Q: What does SOGGA give for Al2CuCoRu2Ti2 [I-4]?
A: The mean atomic volume is 13 Å^3/atom.

Task: estimate the HSE12 result for V6C3P [R3].
Answer: mean density of states in a window of roughly ±0.2 eV centred on EF 0.284 states/eV per atom

When unstrained MgTe (phase not stated) is measured, the band gap is 3.49 eV.
Q: What does hybrid DFT (HSE06) give for MgTe [P42/mnm] (+1% [100] uniaxial strain, lateral dimensions fixed) (remark: doubtful: the k-points may have missed a band edge, or a crossing of bands)?
A: The calculated band gap is 3.2 eV.

Experiment gives unstrained AlFe (Pm-3m) a volume of 12.32 Å³/atom (diffraction).
Q: What does SevenNet-l3i5 (machine-learned potential) give for CsCl-type AlFe (under biaxial strain of -0.8% in the (111) plane)?
A: The mean atomic volume is 12 Å^3/atom.